PBEsol predicts that wurtz-stannite copper zinc silicon sulfide (+3% uniaxial strain along [010]) has a volume of 18 Å3/atom. Measurements on unstrained Cu2ZnSiS4 (Pmn21) find a volume of 18.26 Å³/atom (296 K, diffraction). PET-MAD-S 1.6 (machine-learned potential) gives Zn3SeTe2 (Cc) a volume of 26 Å3/atom.